Calculated properties

PET-MAD-S 1.6 (machine-learned potential) gives YLaN₂ (yttrium lanthanum nitride) (#123) a formation energy per atom of -1.74 eV per atom. DFT (PBEsol) predicts that rock-salt nickelous oxide (remark: doubtful) has a density of electronic states g(E) within roughly 0.2 eV on either side of the Fermi level of 0.910 states/eV per atom and a Fermi-surface average of v_F of 4.233 10⁵ m/s. MACE-MPA-0 (machine-learned potential) gives Ba₂AsVO₆ (#38) a softest optical mode frequency at q = 0 (negative if unstable) of 46.26 cm-1. DFT (PBEsol) predicts that the Y-Pd-Ga-Al compound Y₂Pd₈GaAl (#65) has an atomic volume of 17.0 A^3/atom. r2SCAN meta-GGA gives MgHg₃S₄ (magnesium mercury sulfide) (#6) (remark: doubtful) a calculated electronic band gap of 0.60 eV. Experimentally, CuInTe2 (I-42d) has a formation enthalpy of -107.1 kJ/mol, or -0.2775 eV/atom. PET-MAD-S 1.6 (machine-learned potential) predicts that copper indium ditelluride (CuInTe₂) (#12) has a formation energy per atom of -0.18 eV per atom. DFT (PBEsol) gives Nd2ZnTiO6 (P4/mmm) a density of electronic states g(E) within roughly 0.2 eV on either side of the Fermi level of 1.581 states/eV per atom, a spin polarization near the Fermi level of 97.03 % and a maximum local spin moment of 2.971 μ_B. r2SCAN meta-GGA predicts that copper metastannate (CuSnO₃) (#155) has a formation energy per atom of -1.29 eV per atom. MACE-MPA-0 (machine-learned potential) predicts that GaAlO3 (Cm) (+3% uniaxial strain along [001]) has a total energy per atom referenced to zero strain of 6.737 meV per atom and a longitudinal stress in uniaxial tension (+) or compression (−) of 6.942 GPa. CHGNet 0.3.0 (machine-learned potential) gives HfZrW₂P₄ (hafnium zirconium tungsten phosphide) (#25) (-2.25% biaxial strain in the (010) plane) a total energy per atom referenced to zero strain of 8.065 meV per atom and an avg. in-plane stress (+ = tension) of -3.451 GPa. DFT (PBEsol) predicts that Mn₂Cu₂GeSb (#25) (+2% biaxial strain in the (100) plane) has a distance from copper to the furthest atom in its first coordination sphere of 2.828 angstrom and an out-of-plane strain normal to (100) of -1.961 %. PET-OMat-S (machine-learned potential) gives HfNbCSi (R3m) an isotropic shear modulus μ (Hill approximation) of 45.33 GPa, a modulus of elasticity (Hill average) of 124.7 GPa, an elastic constant C11 of 246.5 GPa, an elastic constant C12 of 108.9 GPa, an elastic constant C13 of 137.2 GPa and an elastic constant C33 of 242.9 GPa. DFT (PBEsol) predicts that PdAu2Ag2Sb (P-4m2) has a calculated electronic band gap of 0.00 eV. DFT (PBEsol) gives Ba₂BiIrO₆ (barium bismuth iridium oxide) (#225) (remark: doubtful) a net spin moment of 0.20 μB per atom. PET-OMat-S (machine-learned potential) gives Sc2InAl2N5 (C2/m) (+0.5% biaxial strain in the (010) plane) an atomic volume of 10.7 A^3/atom. MACE-MPA-0+D3(BJ) (machine-learned potential) gives Ga₂AlP₂N (#156) (-0.5% biaxial strain in the (11-20) plane) an atomic volume of 16.9 A^3/atom. DFT (PBEsol) gives B31 nickel monosilicide (+4.5% shear strain between [010] and [100]) a mean distance to the closest neighbouring atom of 2.264 angstrom, a distance from silicon to the closest atom in its first coordination shell of 2.264 angstrom and a distance from silicon to the furthest atom in its first coordination sphere of 2.701 angstrom. DFT (PBEsol) predicts that Ti₅Nb₅Ge₆ (titanium niobium germanide) (#38) (+2.4% uniaxial strain along [100]) has a density of electronic states g(E) within roughly 0.4 eV on either side of the Fermi level of 0.749 states/eV per atom, a total energy per atom referenced to zero strain of 8.152 meV per atom and a longitudinal stress in uniaxial tension (+) or compression (−) of 6.535 GPa. In experiments on PbSnO3 (Fd-3m), the band gap is 2.8 eV (powder, UV-vis diffuse reflectance). GW (G0W0 from PBE) predicts that lead metastannate (PbSnO₃) (#99) has a calculated smallest valence-to-conduction band gap at the same k-point of 3.328 eV. Measurements on unstrained LaGaO3 (Pnma) find a volume of 11.74 Å³/atom (diffraction). PET-MAD-S 1.6 (machine-learned potential) gives lanthanum gallium oxide (LaGaO₃) (#74) (-0.75% biaxial strain in the (010) plane) an atomic volume of 11.7 A^3/atom. PW91 gives CdZnPF (P-6m2) a density of electronic states g(E) within roughly 0.2 eV on either side of the Fermi level of 0.076 states/eV per atom. DFT (PBE) gives the Sr-Mn-Re-Pb compound Sr₂MnRePb₄ (#119) a density of electronic states g(E) within roughly 0.2 eV on either side of the Fermi level of 0.809 states/eV per atom, a spin polarization near the Fermi level of -19.52 % and a maximum local spin moment of 3.525 μ_B. rVV10 gives TaSi₂C₂Sn (#156) a calculated density of 7.145 g/cc, a mean distance to the closest neighbouring atom of 2.085 angstrom, a cell parameter a of 3.115 angstrom, a cell length c of 10.51 angstrom and a Ta-site bond distance averaged over the first neighbor shell of 2.678 angstrom. Experiment gives unstrained BaMn2Bi2 (ThCr2Si2-type, I4/mmm) an ordered moment of 3.83 μB (single crystal, for Mn, 4 K, single-crystal neutron diffraction). r2SCAN meta-GGA gives the Ba-Mn-Bi compound BaMn₂Bi₂ (#139) (+1.2% biaxial strain in the (100) plane) a maximum local spin moment of 4.127 μ_B. DFT-LDA predicts that Si₅GeN₈ (#6) (+1.5% biaxial strain in the (001) plane) has a m_e* of 0.51 mₑ. r2SCAN meta-GGA gives a sheet of In2SeS (remark: doubtful) an electron affinity (EA) of 4.42 eV. DFT (PBEsol) gives Li₇TaO₆ (lithium tantalum oxide) (#146) (-1.5% uniaxial strain along [1-100]) an atomic volume of 9.1 A^3/atom. r2SCAN meta-GGA predicts that CrVOF5 (P1) has a maximum local spin moment of 2.830 μ_B. DFT (PBE) gives Mg₂Pb₃Se₅ (magnesium lead selenide) (#139) (-1.6% uniaxial strain along [100]) an atomic volume of 26.7 A^3/atom. DFT (PBEsol) predicts that SnPb2S3 (Immm) (+4.5% biaxial strain in the (001) plane) has a softest optical mode frequency at q = 0 (negative if unstable) of -106.7 cm-1. DFT (PBEsol) gives Ni8GeSi7 (Pm) a distance from germanium to the closest atom in its first coordination shell of 2.323 angstrom and a distance from germanium to the furthest atom in its first coordination sphere of 2.709 angstrom. DFT (PBE) predicts that Sb₂AsPO₁₀ (#5) has a m_e* of 0.53 mₑ.